Mo2N in I41/amd / GGA-PBEsol / total magnetic moment per atom: 0.00 μ_B/atom
Fe$_{4}$Co$_{3}$(11$\bar{2}$0) slab in R$\bar{3}$m / r²SCAN / surface energy σ: 2.56 J m-2
CoPd4B in I4/m / r²SCAN / formation energy per atom: -0.09 eV/atom
CdF2 in P42/mnm / an optimally tuned hybrid (PBE-based) / optimally tuned α$_{SR}$: 40.6 % / spread Ω of the Wannier function used in the optimal tuning: 0.60 Å²
KNaGa2Ti4O12 in P21/m / r²SCAN / elastic shear modulus: 34 GPa / Young's modulus E: 89 GPa
BeNiO$_{3}$ in C2/m / r2SCAN+rVV10 / total magnetic moment per atom: 0.00 μ_B/atom
spinel ZnAl$_{2}$Se$_{4}$ / HSE / calculated min. direct gap: 2.58 eV / calculated E$_{g}$ (with SOC): 2.39 eV; vs measured: ZnAl2Se4 (I-4): band gap 3.52 eV (at 13 K, by optical spectroscopy, on a single crystal), band gap 3.52 eV (13 K, optical energy gap)
Ca$_{15}$ScSbO$_{3}$(SeO$_{3}$)$_{15}$ in P1 / r2SCANh / formation energy per atom: -2.05 eV/atom
Ge$_{2}$Ta$_{9}$S$_{6}$(11$\bar{2}$0) slab in P$\bar{6}$2m / r²SCAN / surface energy σ: 0.88 J m-2
Cu4Al4PSe6Br in F-43m / GGA-PBEsol / total magnetic moment per atom: 0.00 μ_B/atom
Si$_{35}$C$_{37}$ in P$\bar{4}$m2 / HSE / density ρ: 3.24 g/cc / E$_{compound}$ − E$_{competing}$ phases: 46 meV atom⁻¹
In$_{4}$AsP$_{3}$ in P$\bar{4}$3m / r2SCAN+rVV10 / formation energy per atom: -0.35 eV/atom
Mg$_{3}$SiTe in P6$_{3}$mc, H$_{\mathrm{i}}$ center / the study of a defect (r2SCAN+rVV10, against HSE06's band edges) / defect formation enthalpy at mid-gap E$_{F}$ under the growth conditions most favourable to the defect: 1.43 eV
AcNi2As2 in I4/mmm, (001) surface, no spin / r²SCAN / vacuum work function: 2.13 eV
NaAcMg$_{4}$Zn$_{12}$N$_{12}$ in R3 / r2SCANh / total magnetic moment per atom: 0.00 μ_B/atom
Zn$_{9}$Ge$_{8}$Ta$_{2}$O$_{30}$ in R3 / an optimally tuned hybrid (PBE-based) / optimally tuned α$_{SR}$: 26.8 % / spread Ω of the Wannier function used in the optimal tuning: 0.97 Å²
Cs$_{3}$SbO$_{4}$ in Pnma / r2SCAN+rVV10 / atomic volume: 24.8 Å^3/atom
K4AgBiSe in Imma / r2SCAN+rVV10 / total magnetic moment per atom: 0.00 μ_B/atom
La$_{4}$Mg$_{6}$IrSn$_{6}$(411) slab in Im$\bar{3}$m / r²SCAN / surface energy σ: 1.02 J m-2
Cs$_{3}$Ni$_{2}$Se$_{4}$ in P$\bar{1}$ / r²SCAN (remark: the magnetic order is undecided) / total magnetic moment per atom: 0.00 μ_B/atom
Li$_{3}$InGeSe$_{5}$ in Pna2$_{1}$ / the study of doping limits (r2SCAN, against HSE06's band edges) / E$_{F}$ − E$_{V}$ at the p-type doping limit: 0.69 eV / n-type doping limit below the CBM: 0.70 eV / doping limit (lesser of n-type and p-type): 0.69 eV
Nb$_{5}$Ge$_{4}$ in Pnma / r²SCAN / density ρ: 8.31 g/cc / E$_{compound}$ − E$_{competing}$ phases: 49 meV atom⁻¹ / cohesion energy: 5.74 eV/atom / total density of states (TDOS) at E$_{F}$: 0.57 per eV per atom
Y4HfN5 in R-3m / r²SCAN / formation energy per atom: -1.96 eV/atom
CdBe3Se4 in I-42m, As on Se's site / r2SCAN+rVV10, against HSE06's band edges / deepest defect transition level, from the nearer of the VBM and CBM: 1.19 eV / acceptor ionization energy: 1.19 eV / defect capture barrier E$_{b}$ (classical): 2.54 eV / peak position of the acceptor luminescence band: 1.96 eV